Calculated properties

orthorhombic Ba3CaTe3Se in Amm2, orthorhombic by GGA-PBEsol => calculated E_g 1.40 eV
monoclinic RbLiCdS2 in C2/m, monoclinic, (010) surface, 6.3 Å film by HISS (remark: doubtful: it includes the strain energy of another functional's geometry) => surface formation energy 0.46 J/m2
rhombohedral ZrAl8B18 in R-3m, rhombohedral, far pair by HSE12+SOC => average DOS within approximately ±0.4 eV of the Fermi level 0.102 states/eV per atom
D022 NbPd3, point defect Cd(Nb), 11.1% Cd by r²SCAN+SOC => average DOS within approximately ±0.4 eV of the Fermi level 0.478 states/eV per atom
cubic AgCu4In in F-43m, cubic, neutral point defect V(Cu), 24-atom cell by r²SCAN => average outward displacement of the defect's nearest neighbors -0.054 Å, max. displacement of host atoms 0.067 Å
tetragonal LaPd2SbP in P4/nmm, tetragonal by r²SCAN => length of lattice vector a 4.520 Å, c-axis lattice parameter 10.04 Å, ρ_calc 8.163 g/cc, average nearest-neighbor distance 2.690 Å, min. internuclear distance 2.451 Å
beta-NaFeO2-type magnesium silicon nitride, point defect Pd(Si), 1 in 8 by HSE => calculated largest E_g near the Fermi energy 2.407 eV, calculated energy of the lowest unoccupied state relative to the highest occupied state 1.433 eV, net spin magnetization integrated over the cell 2 μ_B, maximum spin magnetic moment on a single atom 0.799 μ_B [measured: undoped MgSiN2 (wurtzite-type superstructure, orthorhombic, Pna21): band gap 5.6 eV (powder, X-ray absorption and emission spectroscopy)]
orthorhombic Pd6Au3In2Sb in Immm, orthorhombic, (001) surface, 19.3 Å film by EV93 => average DOS within approximately ±0.2 eV of the Fermi level 0.458 states/eV per atom
trigonal Ba6RhSb2 in P31m, trigonal, neutral point defect N(i), 27-atom cell by vdW-DF-C09 => average DOS within approximately ±0.4 eV of the Fermi level 0.706 states/eV per atom
tetragonal Ir2Ni3Pt9Ag2 in I4/mmm, tetragonal by PET-OMat-S (machine-learned potential) => volume per atom 14.9 Å³/atom
Hf3Ni4Ge2Si2 in Immm by r²SCAN => ρ_calc 10.31 g/cc, average nearest-neighbor distance 2.456 Å, length of lattice vector a 3.844 Å, unit cell dimension b 6.398 Å, c-axis lattice parameter 12.72 Å, avg. distance from Hf to its 6 NNs 2.751 Å
tetragonal CaAuZn3 in I4mm, tetragonal by GGA-PBEsol => lowest zone-centre optic mode frequency (negative when imaginary) 69.68 1/cm
LaZnPO in P4/nmm by LDA (remark: doubtful: it includes the strain energy of another functional's geometry) => heat of formation -2.04 eV per atom
rhombohedral Ru2Pt3 in R-3m, rhombohedral by GGA-PBEsol => elastic modulus C33 497.1 GPa, elastic modulus C44 78.56 GPa, isotropic Poisson ratio (VRH) 0.324, longitudinal acoustic velocity (polycrystalline average) 5.072 km/s, speed of sound (shear waves, polycrystal) 2.590 km/s, elastic Debye temperature θ_D 355.4 K
trigonal Nb3VN4 in P3m1, trigonal, (11-20) surface, 4.7 Å film by r²SCAN => electron affinity χ 3.43 eV
rhombohedral In3Se4 in R-3m, rhombohedral, point defect Ta(In) (6-fold site), 8.33% Ta by r²SCAN+D3(BJ) => average DOS within approximately ±0.4 eV of the Fermi level 0.335 states/eV per atom
monoclinic AgSnMnTe3 in P2_1/m, monoclinic, (001) surface, 9.3 Å film by r²SCAN => average DOS within approximately ±0.2 eV of the Fermi level 0.216 states/eV per atom, spin polarisation in the vicinity of the Fermi level 93.60 %, maximum spin magnetic moment on a single atom 4.055 μ_B
tetragonal Ti2TaNbC4 in P4mm, tetragonal, (110) surface, 8.8 Å film by r²SCAN => WF 3.82 eV
V2CdBr6 in C2/m by LDA (remark: not the ground state) => maximum spin magnetic moment on a single atom 2.593 μ_B
monoclinic ordered Cd0.75Zn0.25Te in Cm, monoclinic by HSE => electron effective mass 0.11 m_e
Ti2VMo2 in R-3m, Ta substituting for Ti, 1 in 14 by GGA-PBEsol => ΔE_sub 0.05 eV
orthorhombic Zr3GaN in Cmcm, orthorhombic, (110) surface, 9.7 Å film by r²SCAN => average DOS within approximately ±0.2 eV of the Fermi level 0.769 states/eV per atom
monoclinic V2MnPd8 in C2/m, monoclinic, (001) surface, 11.7 Å film by HSE (remark: doubtful: it includes the strain energy of another functional's geometry) => surface formation energy 1.66 J/m2
orthorhombic SnGe2Se2Te in Cmc2_1, orthorhombic, (100) surface, 8.7 Å film by GGA-PBEsol => ionization energy 4.58 eV
Ca8Sb5Te in I-4 by r²SCAN => average DOS within approximately ±0.4 eV of the Fermi level 0.464 states/eV per atom
monoclinic Au6Cu5In in P2/m, monoclinic, (001) surface, 6.6 Å film by r²SCAN => WF 4.95 eV
Fe6PtPdNi2 in P4mm, (110) surface, 7.5 Å film by AM05 => average DOS within approximately ±0.2 eV of the Fermi level 0.966 states/eV per atom, spin polarisation in the vicinity of the Fermi level -62.52 %, maximum spin magnetic moment on a single atom 3.150 μ_B
tetragonal Ti2TaSb in P4_2/mmc, tetragonal by r²SCAN => length of lattice vector a 5.200 Å, c-axis lattice parameter 5.284 Å
cubic Cr3Sn in Pm-3n, cubic by r²SCAN => volume per atom 13.5 Å³/atom
trigonal Pd6S in P-31c, trigonal, point defect Pt(Pd), 1 in 36 by PET-OMat-S (machine-learned potential) => ΔE_sub 0.17 eV
Cu3PSe4 in Pmn21, Re substituting for Cu (site 1 of 2), 1 in 12 by r²SCAN => length of lattice vector a 7.623 Å, unit cell dimension b 6.832 Å, c-axis lattice parameter 6.512 Å, ⟨d⟩ from the doped site to its 4 NNs 2.315 Å, relative change in mean atomic volume 3.864 %
orthorhombic LaSO in Cmce, orthorhombic, (110) surface, 10.7 Å film by r²SCAN => electron affinity χ 1.60 eV